With DFT (PBEsol), we obtain for Ti8Mo4CN3 [P-3m1] (at 4 GPa) an atomic volume of 13 A^3/atom. Calculations on AuBiTe2 [P3m1] with SevenNet-0 (machine-learned potential) yield an atomic volume of 38 A^3/atom. Calculations on Co2Cu3 [R-3m, no. 166] ((0001)-plane biaxial strain: -3%) with EAM (force field) yield an atomic volume of 11 A^3/atom. With GFN1-xTB (tight binding), we obtain for α-Ti [P6_3/mmc, no. 194] an atomic volume of 18 A^3/atom. In experiments on it, the volume is 17.64 Å³/atom (diffraction). Calculations on Co3NiSi8 [Cmmm, no. 65] with GFN1-xTB (tight binding) yield an atomic volume of 14 A^3/atom. With DFT (PBE), we obtain for KTiOTe [Pmm2, no. 25] an atomic volume of 27 A^3/atom. Calculations on PdPt3 [P4/mmm, no. 123] with PET-OMat-S (machine-learned potential) yield an atomic volume of 16 A^3/atom. With MACE-MPA-0 (machine-learned potential), we obtain for MnCoSb4 [P2/m] an atomic volume of 21 A^3/atom.